{"compound": "cubic Ir2MgO4", "space_group": "Fd-3m, cubic", "method": "PBE", "calculated lowest direct band-gap energy E_dir [eV]": 1.153}
{"compound": "Na6ZnS4", "space_group": "P63mc", "method": "r2SCAN", "calculated lowest direct band-gap energy E_dir [eV]": 2.769, "experimental value": "band gap = 3.47 eV (diffuse reflectance)"}
{"compound": "trigonal Hf2S6Zr", "space_group": "P-3m1, trigonal", "system": "(0001) in-plane biaxial strain of -1.5%", "method": "HSE06@PBE", "calculated lowest direct band-gap energy E_dir [eV]": 2.581}
{"compound": "Tl2LiScF6", "space_group": "Fm-3m", "system": "at 6 GPa", "method": "HSE03", "calculated lowest direct band-gap energy E_dir [eV]": 5.149}
{"compound": "tetragonal double perovskite Sr2CdWO6", "space_group": "I4/m", "method": "LDA", "calculated lowest direct band-gap energy E_dir [eV]": 3.005}
{"compound": "rhombohedral AlInMgO4", "space_group": "R3m, rhombohedral", "system": "uniaxial [1-100] strain of +1%", "method": "PBE+D4", "calculated lowest direct band-gap energy E_dir [eV]": 2.869}
{"compound": "trigonal AlGa2P3", "space_group": "P3m1, trigonal", "system": "+2% equibiaxial strain in (0001), other strain components zero", "method": "PBE+D3(BJ)+SOC", "calculated lowest direct band-gap energy E_dir [eV]": 1.601}
{"compound": "trigonal BGa2InN4", "space_group": "P3m1, trigonal", "method": "HSE06@PBE", "calculated lowest direct band-gap energy E_dir [eV]": 2.032}